{"compound": "brownmillerite-type Co2Ca2O5", "space_group": "Ima2", "method": "HSE06", "remark": "not the ground state; doubtful: it includes the strain energy of another functional's geometry", "formation energy [eV per atom]": -2.08}
{"compound": "Ag4LuLa3O4", "space_group": "I4mm", "method": "HSE06", "density of states within about 0.4 eV of the Fermi level [states/eV per atom]": 0.186}
{"compound": "SnGeSi8", "space_group": "Cm", "method": "N12", "volume [Å³ per atom]": 20.8}
{"compound": "V2Mg3O8", "space_group": "Cmce", "system": "+3.6% uniaxial strain along [001], other dimensions held", "method": "PBE0", "calculated band gap [eV]": 5.69, "measured": "unstrained V2Mg3O8 (Cmce): optical gap = 3.85 eV (fundamental absorption boundary, optical absorption)"}
{"compound": "SrBa2NAs", "space_group": "P4/mmm", "method": "r2SCAN", "density [g/cm³]": 4.993, "mean distance to the nearest neighbour [Å]": 2.853, "lattice constant a [Å]": 5.408, "lattice constant c [Å]": 5.131, "mean distance from the As site to its 12 nearest neighbours [Å]": 3.760}
{"compound": "NbGaO4", "space_group": "F-43m", "method": "PBEsol", "formation energy [eV per atom]": -2.29}
{"compound": "La2SbSe", "space_group": "P4/mmm", "method": "r2SCAN", "resistivity from phonons at 300 K (in the basal plane) [μΩ cm]": 27.55, "resistivity from phonons at 300 K (along c) [μΩ cm]": 24.27, "electron-phonon coupling constant λ": 0.270, "electrons' mean free path at 300 K [nm]": 8.583}
{"compound": "Cu2NiSc3", "space_group": "P4/mmm", "method": "PET-OMat-S (machine-learned potential)", "shear modulus (Hill average) [GPa]": 35.92, "Young's modulus (Hill average) [GPa]": 95.48, "elastic constant C11 [GPa]": 126.5, "elastic constant C12 [GPa]": 76.40, "elastic constant C13 [GPa]": 77.62, "elastic constant C33 [GPa]": 122.0}
{"compound": "BaSrSeTe", "space_group": "R3m", "method": "MS2", "hole mass (harmonic mean over directions) [m_e]": 0.488}
{"compound": "CuAg3", "space_group": "P63/mmc", "method": "WC", "calculated band gap [eV]": 0.00}
{"compound": "GaIn2Zr", "space_group": "I4/mmm", "system": "at 1.5 GPa", "method": "PBEsol", "volume [Å³ per atom]": 19.8}
{"compound": "Rh3RuMo2Si2", "space_group": "I4mm", "system": "-1.6% uniaxial strain along [110]", "method": "r2SCAN", "volume [Å³ per atom]": 13.4}
{"compound": "Ti2RuAl", "space_group": "Immm", "method": "r2SCAN", "volume [Å³ per atom]": 15.2}
{"compound": "CdI2-type SiS2", "system": "-1% uniaxial strain along [11-20]", "method": "PET-OMat-S+D3(BJ) (machine-learned potential)", "energy relative to the unstrained cell [meV/atom]": 1.017, "uniaxial stress, positive in tension [GPa]": -1.839}
{"compound": "Ni2RhSc3", "space_group": "P4/mmm", "method": "MACE-MPA-0 (machine-learned potential)", "volume [Å³ per atom]": 16.3}
{"compound": "IrPbCsH6", "space_group": "P3m1", "method": "PET-OMAD-S (machine-learned potential)", "lowest optical phonon at the zone centre (negative if imaginary) [cm⁻¹]": 45.08}
{"compound": "Ag2CS3", "space_group": "P21/m", "method": "r²SCAN+D4", "formation energy [eV per atom]": 0.04}
{"compound": "Cd2Zn2SSe2Te", "space_group": "Amm2", "method": "WC", "remark": "doubtful: it includes the strain energy of another functional's geometry", "formation energy [eV per atom]": -0.54}
{"compound": "In2PdNi", "space_group": "P4/mmm", "method": "PBEsol", "bulk modulus [GPa]": 138}
{"compound": "HfCu", "space_group": "P4/nmm", "method": "PBEsol", "formation energy [eV per atom]": -0.16}
{"compound": "Sn2Ge2SSe3", "space_group": "R3m", "system": "+1.5% uniaxial strain along [11-20]", "method": "HSE06", "calculated smallest direct gap [eV]": 0.438, "energy relative to the unstrained cell [meV/atom]": 0.942, "uniaxial stress, positive in tension [GPa]": 0.818}
{"compound": "KGeSb", "space_group": "P3m1", "method": "PET-MAD-S 1.6+D3(BJ) (machine-learned potential)", "lowest optical phonon at the zone centre (negative if imaginary) [cm⁻¹]": 97.78}
{"compound": "BiSnAu", "space_group": "F-43m", "method": "r2SCAN", "volume [Å³ per atom]": 27.2}
{"compound": "CuPdYMg", "space_group": "F-43m", "method": "MS2", "formation energy [eV per atom]": -0.44}
{"compound": "ScLuS2BrCl", "space_group": "Pmm2", "method": "HSE06+D3", "lowest optical phonon at the zone centre (negative if imaginary) [cm⁻¹]": 57.36}
{"compound": "NiFrH", "space_group": "Cmcm", "system": "on the lattice of FrPdH", "method": "BEEF-vdW", "remark": "without LO-TO splitting", "highest zone-center phonon frequency [cm⁻¹]": 1596}
{"compound": "AuAgCs2Te2", "space_group": "P-6m2", "system": "+0.5% uniaxial strain along [0001]", "method": "PET-OMat-S+D3(BJ) (machine-learned potential)", "lowest optical phonon at the zone centre (negative if imaginary) [cm⁻¹]": 31.24}
{"compound": "Sb2S2Te", "space_group": "C2/m", "method": "HSE06+D3(BJ)", "calculated smallest direct gap [eV]": 1.293}
{"compound": "ZnCdMg2O4", "space_group": "P-4m2", "system": "-1% uniaxial strain along [001]", "method": "SevenNet-0 (machine-learned potential)", "volume [Å³ per atom]": 13.4}
{"compound": "Zn5CdSSe5", "space_group": "Cm", "method": "PET-OMAD-S (machine-learned potential)", "bulk modulus [GPa]": 61}
{"compound": "In2AlP2As", "space_group": "I-4m2", "method": "PET-OMat-S (machine-learned potential)", "shear modulus (Hill average) [GPa]": 32.77, "Young's modulus (Hill average) [GPa]": 83.58, "elastic constant C11 [GPa]": 113.3, "elastic constant C12 [GPa]": 26.86, "elastic constant C13 [GPa]": 47.34, "elastic constant C33 [GPa]": 88.49}
{"compound": "Cl", "space_group": "Fmmm", "system": "at 2 GPa", "method": "r²SCAN+D3(BJ)", "remark": "without LO-TO splitting", "highest zone-center phonon frequency [cm⁻¹]": 516, "measured": "Cl (Cmce) at ambient pressure: highest zone-centre phonon = 540 cm⁻¹ (15 K, Raman spectroscopy)"}